Calculations on Co2NiCu2 [C2/m] with DFT-PBEsol yield a heat of formation of 0.10 eV/atom.

With PET-MAD-S 1.6 (machine-learned potential), we obtain for Nb6Sn2As [P-62m] a heat of formation of -0.28 eV/atom.

Calculations on ordered In0.6Al0.4Sb0.6As0.4 [Cm] with DFT-PBEsol yield a heat of formation of -0.15 eV/atom.

Calculations on CuBSSe [Cc] with DFT (LDA) (remark: doubtful: it includes the strain energy of another functional's geometry) yield a heat of formation of -0.30 eV/atom.

With PET-OMat-S (machine-learned potential), we obtain for Ti3TaMn4 [Fmmm] a heat of formation of -0.30 eV/atom.

Calculations on SrLaAsSe [C2] with PET-MAD-S 1.6+D3(BJ) (machine-learned potential) yield a heat of formation of -2.08 eV/atom.

With PET-MAD-S 1.6 (machine-learned potential), we obtain for ordered MgSe0.25S0.25Te0.5 [P1] a heat of formation of -1.29 eV/atom.

Calculations on magnesium molybdate [I41/a] with hybrid DFT (HSE06) yield a heat of formation of -2.26 eV/atom. When MgMoO4 (C2/m) is measured, the formation enthalpy is -1400 kJ/mol (298 K, Kubaschewski's thermochemical tables).

With DFT (r2SCAN), we obtain for Pt2NiAl3 [R3m] a heat of formation of -0.71 eV/atom.

Calculations on RbGaBiH [P3m1] with DFT (r2SCAN) yield a heat of formation of -0.34 eV/atom.

With DFT (r2SCAN), we obtain for Tl2Cu2ZrSe4 [C2/m] a heat of formation of -0.80 eV/atom.

With hybrid DFT (HSE06), we obtain for Ir7Cd [Fm-3m] a heat of formation of 0.11 eV/atom.

Calculations on MnCoFe6Pt2Ni6 [Cm] with SOGGA11 (remark: doubtful: it includes the strain energy of another functional's geometry) yield a heat of formation of 0.00 eV/atom.

Calculations on ordered K0.5Na0.5Sr0.5Ca0.5I3 [R3] with AM05 (remark: doubtful: it includes the strain energy of another functional's geometry) yield a heat of formation of -1.59 eV/atom.

With PET-OMat-S (machine-learned potential), we obtain for SrScS2 [Imma] (ordered variant in C2/m) a heat of formation of -1.87 eV/atom.

With DFT (LDA), we obtain for NiCu [Pm-3m] a heat of formation of 0.08 eV/atom.

Calculations on Cs3OsO4 [I4/mmm] with DFT (r2SCAN) yield a heat of formation of -1.48 eV/atom.

Calculations on AuCu2Sn3 [P63/mmc] with MS2 (remark: doubtful: it includes the strain energy of another functional's geometry) yield a heat of formation of -0.16 eV/atom.

Calculations on Cu3AgCd2Si2Se8 [C2] with DFT (r2SCAN) yield a heat of formation of -0.46 eV/atom.

With DFT-PBEsol, we obtain for CrPt [P4/mmm] a heat of formation of -0.22 eV/atom.

Calculations on ordered GaPSe1.5Te1.5 [P2/m] with r2SCAN+D3(BJ) yield a heat of formation of -0.08 eV/atom.

Calculations on ordered In0.5Ga0.5Sb0.75As0.25 [Pm] with WC (remark: doubtful: it includes the strain energy of another functional's geometry) yield a heat of formation of -0.12 eV/atom.

With PET-OMat-S+D3(BJ) (machine-learned potential), we obtain for C12H18Cd2Cl4N6Te2 [P-1] a heat of formation of -0.25 eV/atom.

With DFT (r2SCAN), we obtain for iron palladium [R-3m] (remark: doubtful: it includes the strain energy of another functional's geometry) a heat of formation of -0.02 eV/atom.

With DFT (r2SCAN), we obtain for CuRh2Se4 [Fd-3m] a heat of formation of -0.48 eV/atom.

With MACE-MPA-0 (machine-learned potential), we obtain for Cr8Ta [I4/mmm] a heat of formation of 0.05 eV/atom.

Calculations on Mg2RhAu3Zn10 [Cm] with DFT-PBEsol yield a heat of formation of -0.22 eV/atom.

With HSE06+D3(BJ), we obtain for Zr3S2Te2Se2 [P1] (P1 order with 60% unlike pairs) (remark: doubtful: it includes the strain energy of another functional's geometry) a heat of formation of -1.44 eV/atom.

With PET-OMat-S (machine-learned potential), we obtain for CuCd2GaTe4 [Pmn21] a heat of formation of -0.36 eV/atom.

Calculations on SnReSe4 [P2/m] with rev-vdW-DF2 yield a heat of formation of -0.18 eV/atom.

With MACE-MPA-0 (machine-learned potential), we obtain for Sr2MgAl3 [Cm] a heat of formation of -0.20 eV/atom.

With DFT (LDA), we obtain for SrV2O6 [P-31m] (remark: doubtful: it includes the strain energy of another functional's geometry) a heat of formation of -2.85 eV/atom.